{"compound": "AgSi₂P₃(100) surface", "space_group": "Cmc2₁", "method": "r²SCAN", "VBM depth below vacuum [eV]": 4.9}
{"compound": "anatase hafnium(IV) oxide", "method": "first-order quasi-harmonic phonons in HSE06 (with r2SCAN's k-mesh correction)", "quasi-harmonic atomic volume at 300 K (HSE06) [Å³ per atom]": 14.11, "fraction of the positive expansion contribution compensated by NTE modes (mode Grüneisen parameter γi < 0) at 300 K, calculated with HSE06 [%]": 40, "measured": "HfO2 (P21/c): volume = 11.53 Å³/atom (diffraction)"}
{"compound": "CdZnSnTe₄", "space_group": "I4̄", "method": "r²SCAN", "density [g/cm^3]": 5.59, "decomposition energy (negative if stable) [meV atom⁻¹]": 10, "cohesive energy (E_coh) [eV/atom]": 2.51}
{"compound": "MgHgTe2", "space_group": "R3m", "method": "r2SCAN's bands fitted to HSE06's (with spin-orbit coupling)", "bandgap of the input band structure (HSE06 with SOC) [eV]": 0.74}
{"compound": "Cs2Cd3SnSe6", "space_group": "C2/c", "method": "r2SCAN+rVV10", "bulk elastic modulus [GPa]": 27}
{"compound": "TaGeSb", "space_group": "P4/nmm", "method": "GGA-PBEsol", "net magnetization [μB/atom]": 0.0}
{"compound": "YCu", "space_group": "Pm3̄m", "method": "r2SCAN+rVV10", "net magnetization [μB/atom]": 0.0}
{"compound": "SmGaS₃", "space_group": "Pnma", "method": "r²SCAN", "E_form [eV/atom]": -1.5}
{"compound": "Bi₂S₃ (bismuth sulphide)", "space_group": "R3̄m", "method": "r2SCAN+rVV10", "cell volume per atom [Å³ per atom]": 26, "measured": "Bi2S3 (Pnma): volume = 25.36 Å³/atom (diffraction)"}
{"compound": "InAlO₃", "space_group": "C2/m", "method": "r²SCAN", "shear modulus of elasticity [GPa]": 73, "Young's modulus E [GPa]": 190}
{"compound": "Zn₂HfTiN₄", "space_group": "Cc", "method": "GGA-PBEsol", "density [g/cm^3]": 7.63, "decomposition energy (negative if stable) [meV atom⁻¹]": 48}
{"compound": "SrOs₂RhIrB₄(001) surface", "space_group": "P2", "method": "r²SCAN", "WF [eV]": 3.3}
{"compound": "Cs₂Cu₂SnSe₄", "space_group": "Ibam", "method": "HSE", "calculated band gap [eV]": 1.9}
{"compound": "AuGaSi2Sb4", "space_group": "I-4", "method": "r²SCAN", "cell volume per atom [Å³ per atom]": 28}
{"compound": "Na₄In₃AlTe₈", "space_group": "Cc", "method": "r2SCAN+rVV10", "net magnetization [μB/atom]": 0.0}
{"compound": "Tl2CuCdScTe4", "space_group": "Cm", "method": "AMSET without the carriers' screening of phonons (r2SCAN's bands fitted to HSE06's, with spin-orbit coupling)", "ratio of POP to total scattering rate for holes in the pristine crystal at T = 600 K [%]": 97, "ratio of the maximum p-type power factor along the best axis to the worst-axis power factor at the same carrier concentration (AMSET, 600 K)": 8.3, "AMSET best-axis power factor S²σ at optimal hole doping at 600 K [μW/(cm K²)]": 17.7, "AMSET electrical conductivity at 600 K for a hole concentration of 10¹⁹ cm⁻³ [S/cm]": 17, "hole drift mobility μ computed using AMSET at a carrier density of 10¹⁹ cm⁻³ and 600 K [cm²/Vs]": 11}
{"compound": "LiCr(TeO₃)₂", "space_group": "P3", "method": "HSE06, on the structure from r2SCAN+U", "ion-clamped dielectric constant": 3.96}
{"compound": "Li₂LaAlSe₄(100) surface", "space_group": "I4̄2m", "method": "r²SCAN", "VBM depth below vacuum [eV]": 6.7}
{"compound": "CaNiIn₂", "space_group": "Cmcm", "method": "r²SCAN", "intermediate principal plasma energy normalized to the largest": 0.86, "solar absorptivity of a planar surface [%]": 41, "visible light transmission (VLT) at 10 nm film thickness [%]": 26, "plasmonic quality factor −ε1/ε2 at 633 nm": 0.00, "R at 633 nm [%]": 48, "reflectivity difference ΔR between polarisations at λ = 633 nm [points]": 17}
{"compound": "Ti7MnFe16Si8", "space_group": "I4mm", "method": "r²SCAN", "remark": "the magnetic order is undecided", "net magnetization [μB/atom]": 0.1}
{"compound": "fluorite-type dibismuth tetroxide", "method": "r²SCAN", "E_form [eV/atom]": -0.9}
{"compound": "Cs₃KRe₂N₆", "space_group": "C2/m", "method": "r²SCAN", "optical dielectric constant calculated with r2SCAN": 4.29}
{"compound": "CuBe₄O₅", "space_group": "P4₂/mmc", "method": "r2SCAN+U", "maximum local magnetic moment [μ_B]": 0.66, "magnetisation μ0M [T]": 0.00, "energy of the lowest non-ferromagnetic order relative to the ferromagnetic state [meV per magnetic atom]": -3}
{"compound": "Al₂SiO₄F₂", "space_group": "P4₂/mnm", "method": "r²SCAN", "shear modulus of elasticity [GPa]": 146, "Young's modulus E [GPa]": 360, "measured": "Al2SiO4F2 (topaz, Pnma): Young's modulus = 300 GPa"}